First-principles data

AlIn3As4 (No. 25) | r2SCAN+SOC | V/N: 26.9 Å³/atom
Zn4S3Se (Pmn21) | PET-OMat-S (machine-learned potential) | lowest zone-center optical phonon frequency (negative if imaginary): 62.03 cm⁻¹
zinc aluminate spinel (No. 227), -1.5% uniaxial strain along [110] | rigid-ion Morse (force field) | V/N: 9.3 Å³/atom; vs measured: unstrained ZnAl2O4 (Fd-3m): volume = 9.44 Å³/atom (diffraction)
BiSbSe2Te (No. 11), at 3 GPa | HSE06+D3(BJ) (remark: without LO-TO splitting) | top zone-centre optical mode: 204 cm⁻¹; vs measured: BiSbSe2Te (alloy, R-3m) at ambient pressure: highest zone-centre phonon = 186.6 cm⁻¹ (5 K, Raman)
BaSr2GaO (P4/mmm) | DFT (PBEsol) (remark: without LO-TO splitting) | top zone-centre optical mode: 229 cm⁻¹
Ge7STe6 (No. 166) | WC | calculated bandgap: 0.20 eV
PtIrGe (No. 189) | SevenNet-l3i5 (machine-learned potential) | K_0: 214 GPa
HgSnMgPbTe4 (No. 10) | r2SCAN meta-GGA | mean Sn–neighbor distance (6 nearest neighbors): 3.086 Å | mean Mg–neighbor distance (6 nearest neighbors): 3.048 Å
TiZr2HfO8 (No. 111), +1% biaxial strain in the (100) plane | GW (G0W0@r2SCAN) | calculated direct gap E_g,dir: 5.334 eV
Al2InNiZn2Ti3 (No. 38) | SevenNet-l3i5 (machine-learned potential) | lowest zone-center optical phonon frequency (negative if imaginary): 103.6 cm⁻¹
GaAuHf (No. 216) | DFT (PBEsol) | lowest zone-center optical phonon frequency (negative if imaginary): 157.7 cm⁻¹ | linear birefringence (e-ray index minus o-ray index): 0.000
InAl3P3As (P3m1) | SevenNet-l3i5 (machine-learned potential) | V/N: 22.8 Å³/atom
ZnCuPd (No. 107) | HSE06 hybrid DFT (remark: doubtful: it relaxed to a cell whose proportions differ from the given one's by over 8%) | electronic DOS in a window of about ±0.2 eV centered on the Fermi energy: 0.301 states/eV per atom | average Fermi velocity: 9.115 10⁵ m/s | C11: 106.7 GPa | C12: 148.8 GPa | C13: 129.3 GPa | C33: 162.4 GPa
Ga4B2As3Sb3 (No. 156), +0.5% biaxial strain in the (0001) plane | N12 | strain energy: 0.427 meV/atom | ⟨σ_∥⟩ (tension positive): 0.670 GPa
TlAgRb2I4 (No. 10) | WC | calculated bandgap: 2.70 eV
Zn2SSe (C2) | AM05 | V/N: 21.4 Å³/atom
ScGeSbS4 (R3m) | HSE06 hybrid DFT (remark: doubtful) | electron effective mass: 0.83 m₀
RuPt2Cd (P4/mmm) | DFT (PBEsol) | K_0: 223 GPa
rutile-type zirconium dioxide | DFT (PBEsol) | lowest zone-center optical phonon frequency (negative if imaginary): 112.1 cm⁻¹
BaGaAlSe4 (P4/nbm), -1.5% biaxial strain in the (001) plane | DFT (PBEsol) | lowest zone-center optical phonon frequency (negative if imaginary): 30.49 cm⁻¹
tiemannite (mercuric selenide) | HSE06 hybrid DFT | V/N: 29.6 Å³/atom; vs measured: volume = 28.07 Å³/atom (diffraction)
CdPb5Se6 (No. 12) | DFT (PBEsol) (remark: doubtful) | mean high-frequency relative permittivity: 20.38 | n_∞ (orientational average): 4.514
magnesium silicon arsenide (MgSiAs2) (No. 33) | r2SCAN+D3(BJ) | V/N: 23.1 Å³/atom
AlGaAg2Zr2 (No. 187) | r2SCAN meta-GGA | ρλ figure of merit for c-axis transport: 5.396 10⁻¹⁶ Ω m²
SnCu2Au (No. 119) | HSE06 hybrid DFT (remark: doubtful) | average Fermi velocity: 10.52 10⁵ m/s
CsCl-type RhIn (Pm-3m), +0.8% biaxial strain in the (110) plane | PET-OMat-S (machine-learned potential) | lowest zone-center optical phonon frequency (negative if imaginary): 151.8 cm⁻¹
Hf8TeSeS2 (No. 44) | SG4 | formation energy per atom: -0.88 eV atom⁻¹
WAs2 (C2/m), +2% uniaxial strain along [010] | DFT (PBEsol) | lowest zone-center optical phonon frequency (negative if imaginary): 119.2 cm⁻¹
Zr3Y (No. 194) | optB88-vdW | electronic DOS in a window of about ±0.2 eV centered on the Fermi energy: 0.947 states/eV per atom
Cu4In3YO8 (No. 166) | GW (G0W0@r2SCAN) | calculated bandgap: 2.17 eV
GeSiC2 (No. 187), -0.5% uniaxial strain along [11-20] | HSE06+D3(BJ) | V/N: 14.0 Å³/atom
Pt5SiP (P4/mmm) | DFT-LDA | calculated bandgap: 0.00 eV